{"compound": "CaCrO₂", "space_group": "P4/mmm, no. 123", "method": "r2SCAN-L", "remark": "not the ground state", "formation energy [eV/atom]": -2.39}
{"compound": "CsRbLiSb", "space_group": "P2₁/m, no. 11", "method": "PET-MAD-S 1.6+D3(BJ) (machine-learned potential)", "formation energy [eV/atom]": -0.60}
{"compound": "YNi2Cd", "space_group": "P63/mmc", "method": "r2SCAN", "formation energy [eV/atom]": -0.26}
{"compound": "PtCu₃", "space_group": "Pmm2, no. 25", "method": "LDA", "remark": "doubtful: it includes the strain energy of another functional's geometry", "formation energy [eV/atom]": -0.06, "lab value": "PtCu3 (Pm-3m): formation enthalpy = -43.19 kJ/mol (powder, direct synthesis calorimetry)"}
{"compound": "In₄AlP₃As₂", "space_group": "I-4m2, no. 119", "method": "PBEsol", "formation energy [eV/atom]": -0.24}
{"compound": "Ca₃Tl₄Al₂", "space_group": "C2/m, no. 12", "method": "PBEsol", "formation energy [eV/atom]": -0.30}
{"compound": "Pd₄GeSi", "space_group": "P4/mmm, no. 123", "method": "HSE06", "remark": "doubtful: it includes the strain energy of another functional's geometry", "formation energy [eV/atom]": -0.67}
{"compound": "InSnBi", "space_group": "Pnma", "method": "r2SCAN", "formation energy [eV/atom]": 0.14}
{"compound": "Al₂ZrO₅", "space_group": "Cmcm, no. 63", "method": "r2SCAN", "formation energy [eV/atom]": -3.37}
{"compound": "PdSi₂", "space_group": "Fm-3m, no. 225", "method": "PBEsol", "formation energy [eV/atom]": -0.29}
{"compound": "Hf₂ZrSnS₈", "space_group": "P-1, no. 2", "system": "P-1 order", "method": "r2SCAN+D3(BJ)", "formation energy [eV/atom]": -1.53}
{"compound": "Hf₂V₃Rh", "space_group": "R-3m, no. 166", "method": "r2SCAN+SOC", "formation energy [eV/atom]": -0.38}
{"compound": "Ti3NbMn4", "space_group": "Pmmm", "method": "r2SCAN", "formation energy [eV/atom]": -0.05}
{"compound": "InAlSe₂", "space_group": "I-42d, no. 122", "method": "HSE06", "formation energy [eV/atom]": -0.71}
{"compound": "Sc₃TaCo₄", "space_group": "P4/mmm, no. 123", "method": "LDA", "remark": "doubtful: it includes the strain energy of another functional's geometry", "formation energy [eV/atom]": -0.36}
{"compound": "Mg₃Pb₃Se₂Te₄", "space_group": "P3m1, no. 156", "method": "HSE06", "formation energy [eV/atom]": -0.74}